DFT results

pilsenite (Bi4Te3), under an applied pressure of 1.5 GPa | r2SCAN+D3(BJ) | average volume per atom 33.5 Å^3/atom; vs measured: Bi4Te3 (R-3m) at ambient pressure: volume 34.22 Å³/atom (diffraction)
FeTaSe3 in P21/m, #11 | HSE06+D3(BJ) (remark: not the ground state) | magnetic moment per atom 0.58 μB/atom
Ti4C2SbP in P-6m2, #187 | r2SCAN-L | average volume per atom 13.8 Å^3/atom
Y2SiMoO8 in I-4, on the lattice of Y2GeMoO8 | HSE06 hybrid DFT (remark: without LO-TO splitting) | highest optical phonon frequency at Γ 918 1/cm
CsLiTe in P-6m2, #187 | MACE-MPA-0 (machine-learned potential) (remark: without LO-TO splitting) | highest optical phonon frequency at Γ 292 1/cm
Sn2Sc2Te5 in P-3m1, #164 | DFT-LDA | calculated energy band gap 0.00 eV
LuTlTe2 in R-3m | DFT-LDA | average volume per atom 30.5 Å^3/atom
Si3GeSn2 in P3m1, #156 | HSE06 hybrid DFT | min. optical phonon freq. at Γ (imag. as negative) 55.17 1/cm
WVSi2 in P4mm, #99 | PET-OMAD-S (machine-learned potential) | min. optical phonon freq. at Γ (imag. as negative) 189.0 1/cm
MnFe2Co3 in P4/mmm, #123, biaxial ε∥ = -2.4%, (110) plane | MACE-MPA-0 (machine-learned potential) | average volume per atom 11.4 Å^3/atom
Al4RhNi in I422 | r2SCAN meta-GGA | D(E) averaged from about 0.2 eV below to about 0.2 eV above EF 0.392 states/eV per atom | polarization-averaged intraband plasma energy 6.786 eV | free-carrier plasma energy in the ab plane 7.552 eV | bare c-axis plasma frequency ωp,c 4.909 eV | direction-averaged resistivity scaling figure of merit (ρ0λ) 9.113 10⁻¹⁶ Ω m² | ab-plane ρ × λ 7.465 10⁻¹⁶ Ω m²
Al5As2Sb3 in R-3m, #166, under biaxial strain of -3% in the (11-20) plane, other dimensions fixed | HSE06 hybrid DFT | D(E) averaged from about 0.2 eV below to about 0.2 eV above EF 0.322 states/eV per atom | ΔE vs. the undeformed cell 22.16 meV/atom | half-trace of the in-plane stress tensor (compression negative) -6.029 GPa
Hg2Zn3S2Te3 in R3m, #160 | vdW-DF3-opt2 (remark: doubtful: it includes the strain energy of another functional's geometry) | E_form -0.32 eV per atom
barium aluminum niobate in Fm-3m, #225, +2% [111] uniaxial strain | r2SCAN meta-GGA | calculated min. direct gap 3.396 eV
Y3Fe2Cd in P4/mmm, #123 | PBEsol+DMFT | calculated energy band gap 0.00 eV
In2GaAsSb2 in P-4m2, #115, under an applied pressure of 8 GPa | HISS | calculated energy band gap 1.09 eV
In2AlGaS4 in I-42m, #121 | SevenNet-l3i5 (machine-learned potential) | min. optical phonon freq. at Γ (imag. as negative) 16.12 1/cm
LaNi4Ag in F-43m, #216 | PBEsol+U | D(E) averaged from about 0.2 eV below to about 0.2 eV above EF 1.082 states/eV per atom
Sr2Co6Al3Ga in P-6m2, #187 | vdW-DF | magnetic moment per atom 0.33 μB/atom
Pt8Ni2ZnHg in I4/mmm, #139 | GAM | magnetic moment per atom 0.28 μB/atom
Cs2CaI3Cl in Immm, #71 | DFT-LDA (remark: doubtful: it includes the strain energy of another functional's geometry) | E_form -2.02 eV per atom
In5AlP4As2 in P3m1, #156, biaxial ε∥ = +0.8%, (0001) plane | GFN1-xTB (tight binding) | ΔE vs. the undeformed cell 1.188 meV/atom | half-trace of the in-plane stress tensor (compression negative) 0.909 GPa
ZrFe2Si2 in I4/mmm, #139 | PBEsol+SOC | D(E) averaged from about 0.2 eV below to about 0.2 eV above EF 0.766 states/eV per atom
TaNi2 in Cmmm, #65, fixed TaRh2 cell | AM05 | D(E) averaged from about 0.2 eV below to about 0.2 eV above EF 1.398 states/eV per atom